First-principles data

Ca3Cd2As4 [C2/m], lattice fixed to that of Ca3Cd2P4; r²SCAN; average nearest-neighbor distance 2.704 Å; mean radius of the first coordination shell around the arsenic site 2.805 Å
MgCd7SSe7 [P3m1], under biaxial strain of -1.5% in the (0001) plane; r2SCAN+SOC; volume per atom 27.6 Å³/atom
CdGa4Bi4Te [R3m]; GGA-PBEsol; volume per atom 32.2 Å³/atom
Ag2AlAsS4 [P1]; GGA-PBEsol; harmonic average of the effective mass of holes over crystal directions 0.974 mₑ; Voigt–Reuss–Hill shear modulus 14.94 GPa; Young's modulus (Voigt–Reuss–Hill average) 40.43 GPa; Poisson's ratio (Voigt–Reuss–Hill average) 0.353; polycrystalline longitudinal sound velocity 3.852 km/s
InTaO4 [P21/c]; r²SCAN; average high-frequency dielectric constant 4.633; mean long-wavelength refractive index 2.153
RhCu2 [Fd-3m]; AM05 (remark: doubtful: it includes the strain energy of another functional's geometry); ΔHf 0.14 eV atom⁻¹
MnPd2PtO6 [Cmmm]; GGA-PBEsol; volume per atom 11.0 Å³/atom
GaSb3Se4Te2 [R3m], (0001)-plane biaxial strain: +1.6%, cell clamped out of plane; BEEF-vdW; E_strained − E_unstrained 3.666 meV atom⁻¹; half-trace of the in-plane stress tensor (compression negative) 1.209 GPa
PdPtNi2GeSi [P4mm]; r²SCAN (remark: without LO-TO splitting); top zone-centre optical mode 414 cm-1
Cd6MgTe7 [R3m]; PET-OMat-S (machine-learned potential); lowest optical-branch frequency at the BZ center (negative for an imaginary mode) 15.79 cm-1; orientation-averaged phonon thermal conductivity at 300 K 4.214 W/(m·K); lattice thermal conductivity κ⊥ (normal to c) at 300 K 4.306 W/(m·K); κph ∥ c at 300 K 4.030 W/(m·K); average lattice thermal conductivity of the isotopically pure crystal at 300 K 4.275 W/(m·K)
MgHfIrAl [F-43m], on the lattice of MgHfIrGa; r²SCAN; lowest optical-branch frequency at the BZ center (negative for an imaginary mode) 115.5 cm-1
CdPbGeO4 [Pmc21], under biaxial strain of -0.8% in the (100) plane; HSE; E_strained − E_unstrained 0.824 meV atom⁻¹; half-trace of the in-plane stress tensor (compression negative) -1.128 GPa
SrAl2C2 [P-3m1], under biaxial strain of +0.5% in the (0001) plane; LAK; E_strained − E_unstrained 0.610 meV atom⁻¹; half-trace of the in-plane stress tensor (compression negative) 1.488 GPa
YSc2GaN4 [Pm]; r2SCAN+SOC (remark: doubtful); electron band mass 0.40 mₑ
Ta3TiN2 [P3m1]; PET-OMat-S (machine-learned potential); compression modulus 238 GPa
MgS [P4/nmm]; MACE-MPA-0+D3(BJ) (machine-learned potential) (remark: doubtful: it relaxed to a cell whose proportions differ from the given one's by over 8%); volume per atom 18.6 Å³/atom; vs measured: MgS (Fm-3m): volume = 17.61 Å³/atom (diffraction)
SrLaAuGa [F-43m], lattice fixed to that of CaLaAuGa; HSE; lowest optical-branch frequency at the BZ center (negative for an imaginary mode) 63.57 cm-1
YZrF6 [Fm-3m]; vdW-DF-cx; near-Fermi-level density of states (DOS, window half-width ≈ 0.2 eV) 0.863 states/eV per atom
CdZnS2 [Pmn21]; r2SCAN+SOC; ΔHf -0.90 eV atom⁻¹
Be2AsN3 [Cmc21]; G0W0+BSE; 589 nm refractive index with excitonic contributions included 2.208
SrMnGe [P4/nmm]; GGA-PBEsol (remark: doubtful: the run may have ended in a false, metastable or unconverged electronic or spin state; without LO-TO splitting); top zone-centre optical mode 280 cm-1
VMo2 [I4/mmm]; r²SCAN; volume per atom 14.8 Å³/atom
LiRuF6 [P312]; QSGW; theoretical band-gap energy 6.70 eV
ZrTiO4 [Pc]; GGA-PBEsol; lowest optical-branch frequency at the BZ center (negative for an imaginary mode) 134.2 cm-1
gamma-TiAl, sheared by +2.4% between the [001] and [110] axes; GGA-PBEsol; lowest optical-branch frequency at the BZ center (negative for an imaginary mode) 266.8 cm-1
wurtzite CdS [P63mc], +4.5% biaxial strain in the (0001) plane; r²SCAN; a 4.355 Å; c-axis length 6.467 Å; ρ 4.517 g cm⁻³; average nearest-neighbor distance 2.576 Å; minimum first-shell coordination distance d_min of Cd 2.576 Å; longest Cd bond length in the first coordination shell 2.599 Å; vs measured: unstrained CdS (wurtzite, P63mc): a = 4.16, c = 6.756 Å, density = 4.83 g/cm³
SrSn4Se5 [Immm], -3% uniaxial strain along [010]; HISS; volume per atom 27.3 Å³/atom
MgAg2GeO4 [I-4]; optB88-vdW (remark: doubtful); harmonic average of the effective mass of holes over crystal directions 2.656 mₑ
Rb2CaMgF6 [Fm-3m]; r2SCAN+D3(BJ) (remark: doubtful); harmonic average of the effective mass of holes over crystal directions 3.288 mₑ
SrTa2O6 [P-31m]; GGA-PBEsol; ΔHf -3.08 eV atom⁻¹
Mg3Rh2CuIn3 [P-62m]; r²SCAN; ρab (phonon-limited, 300 K) 16.34 micro-ohm cm; phonon resistivity ρph parallel to c at T = 300 K 25.64 micro-ohm cm; electron-phonon coupling parameter 0.318; electron mean free path at 300 K 9.791 nm
WVSiN [Pmm2]; r²SCAN; near-Fermi-level density of states (DOS, window half-width ≈ 0.2 eV) 0.516 states/eV per atom; average vF 2.970 10⁵ m/s; direction-averaged Drude plasma frequency 3.441 eV; orientation-averaged ρλ product 15.68 10⁻¹⁶ Ω m²